Simulation summary

Ag1 B1 Se2 (Pna2₁, no. 33) by r²SCAN => average volume per atom 19.4 Å3/atom
NiPtS2 (Pmna) by r2SCANh => average volume per atom 17.1 Å3/atom
Sb2 Si1 Ta5 (I4/mcm, no. 140) by r2SCAN+rVV10 => average volume per atom 17.6 Å3/atom
fluorite-type NbH₂ (Fm-3m, no. 225) by r²SCAN => average volume per atom 7.8 Å3/atom; vs expt.: volume = 7.92 Å³/atom (diffraction)